ordered Sc₀.₅Ga₀.₅N [P3m1, trigonal] by PET-OMAD-S (machine-learned potential) → ΔHf -1.11 eV/atom
Ru₃Ga [P6₃/mmc, hexagonal] by PBE → calculated electronic band gap 0.00 eV
α-lithium gallate, +2.4% [112̄0] uniaxial strain by r2SCAN (remark: doubtful) → direction-averaged hole mass mh (harmonic mean) 1.666 m0
Pb2ZrHfO6 [Pmm2], -1.6% uniaxial strain along [001] by PBE (remark: doubtful) → direction-averaged hole mass mh (harmonic mean) 0.611 m0
dhcp aluminum [P6₃/mmc, hexagonal] by LDA (remark: doubtful) → average electron speed at the Fermi level 12.99 10⁵ m/s
rocksalt zirconium nitride [Fm3̄m, cubic] by TPSS → atomic volume 12.1 Å³ per atom; vs experiment: volume 11.99 Å³/atom (diffraction)
Al₃PAs₂ [P3m1, trigonal] by revPBE+D3(BJ) → bulk modulus K 82 GPa
ScTaO₄ (scandium tantalate) [Cmc2₁, orthorhombic], biaxial ε∥ = +1%, (001) plane by SevenNet-l3i5 (machine-learned potential) → atomic volume 13.3 Å³ per atom